First-principles data

Mn2FeSn3 [Cmmm]
functional: SevenNet-0 (machine-learned potential)
bulk modulus: 90 GPa

K3Ag3Sb2 [R-3m]
functional: PBEsol+D3
calculated minimum direct band gap: 1.229 eV

TiVMoIr [F-43m]
functional: PBEsol
resistivity ρ at 300 K: 17.0 μΩ-cm

Al2PN [P4/mmm]
functional: HSE06
remark: doubtful: the cell and its end members may not have kept one structure
ΔH_mix relative to AlN (Fm-3m) and AlP (Fm-3m): 663.9 meV/atom

ordered Hg0.25Zn0.75S0.25Te0.75 [P3m1], (10-10)-plane biaxial strain: +1.6%
functional: revPBE0
ΔE vs. the undeformed cell: 3.961 meV/atom
average in-plane stress (tensile positive): 1.363 GPa

ordered MgS0.2Se0.8 [I4/mmm], (001)-plane biaxial strain: +0.75%
functional: BEEF-vdW
calculated minimum direct band gap: 2.116 eV

AuSn2 [Pnnm], (010)-plane biaxial strain: +4.5%
functional: rev-vdW-DF2
remark: doubtful: it relaxed to a cell whose proportions differ from the given one's by over 8%
lowest q = 0 optical phonon frequency ν_opt (minus sign if imaginary): 40.82 cm^-1

ordered PbS0.8Te0.2 [C2/m]
functional: PBEsol
cell volume per atom: 27.1 Å³/atom

Y2Fe4Si3Ge [Amm2], +2.4% biaxial strain in the (001) plane, other dimensions held
functional: WC
electronic DOS in a window of about ±0.2 eV centered on the Fermi energy: 0.762 states/eV per atom

Hg6S5Te [P3m1]
functional: Stillinger-Weber (force field)
C44: 19.47 GPa
Poisson's ratio (Voigt–Reuss–Hill average): 0.352
vL (polycrystal): 3.405 km s⁻¹
polycrystalline transverse sound velocity: 1.629 km s⁻¹
ΘD (elastic): 183.4 K

ordered Hf0.5Ti0.5Ru [Fm-3m]
functional: SevenNet-0 (machine-learned potential)
cell volume per atom: 15.9 Å³/atom

InLa2 [Cmcm]
functional: PBEsol
crystallographic density Dx: 6.890 g/cm3
mean NN distance: 3.303 Å
lattice parameter a: 3.988 Å
cell length b: 17.24 Å
unit-cell parameter c: 5.505 Å
average of the 12 shortest interatomic distances from the In site: 3.562 Å

ZrPtPdIn [F-43m]
functional: LDA
electronic DOS in a window of about ±0.2 eV centered on the Fermi energy: 0.612 states/eV per atom
Fermi velocity averaged over the Fermi surface: 4.456 10⁵ m/s

In2MnSnS4 [I-42m]
functional: LDA
remark: doubtful: the gap is so narrow that the bands may be crossed or inverted
calculated bandgap: 0.09 eV

La2CdCuSi2 [P-6m2]
functional: r2SCAN
remark: doubtful: two programs disagree under PBEsol
c-axis Drude plasma frequency: 1.539 eV

ZnRuGa [Cmcm]
functional: r2SCAN
electronic DOS in a window of about ±0.2 eV centered on the Fermi energy: 0.399 states/eV per atom
direction-averaged ωp: 4.111 eV
direction-averaged resistivity scaling figure of merit (ρ0λ): 15.27 10⁻¹⁶ Ω m²

Al4CO4 [Cmc21], (001)-plane biaxial strain: -0.5%
functional: PBEsol
cell volume per atom: 12.4 Å³/atom
experiment: unstrained Al4CO4 (Cmc21): volume = 12.46 Å³/atom (diffraction)

Ba2SrPbTe2S2 [P2/m]
functional: PBEsol
one-third of the trace of the high-frequency dielectric tensor: 7.322
direction-averaged n(0): 2.706

Rb2TlI3 [Immm], -1.5% biaxial strain in the (001) plane
functional: HISS+SOC
cell volume per atom: 47.3 Å³/atom

MnAlSi [I4mm]
functional: PBEsol+DMFT
largest long-lived d-shell local moment in the paramagnetic state: 0.028 μ_B
max. instantaneous d moment: 1.745 μ_B

Ca2YAgSe4 [P2/m]
functional: HSE06
calculated bandgap: 1.70 eV

Ir5Ni [P4/mmm]
functional: RPA@r²SCAN
remark: doubtful: it includes the strain energy of another functional's geometry
ΔEf: 0.00 eV atom⁻¹

PdAu4Sn [C2/m]
functional: PBEsol
ΔEf: -0.14 eV atom⁻¹

Ag2ZnSnS3Se [Cm]
functional: r²SCAN0
cell volume per atom: 23.6 Å³/atom

CaNiPdSi2 [I-4m2]
functional: r2SCAN
calculated bandgap: 0.00 eV

elpasolite Cs2NaYF6
functional: GW (G0W0 from r²SCAN)
calculated minimum direct band gap: 10.58 eV

FrRb3Br4 [Cmmm]
functional: PBEsol
effective mass of electrons: 0.35 mₑ

La2PdCu3 [Pmm2]
functional: MS2
electronic DOS in a window of about ±0.2 eV centered on the Fermi energy: 0.656 states/eV per atom

ScAl2B6 [P6/mmm]
functional: PBEsol
cell volume per atom: 8.9 Å³/atom

GaBr2I [C2/m]
functional: r2SCAN
calculated bandgap: 1.82 eV

Cs5H3F2 [C2/m]
functional: r2SCAN
lattice parameter a: 14.52 Å
cell length b: 4.381 Å
unit-cell parameter c: 10.78 Å
crystallographic density Dx: 3.931 g/cm3
mean NN distance: 3.060 Å
angle between the a and c axes of the conventional cell: 119.6 degrees

ScTa3Zr2 [P-62m], in the ScHf3Zr2 lattice
functional: LDA
electronic DOS in a window of about ±0.2 eV centered on the Fermi energy: 1.392 states/eV per atom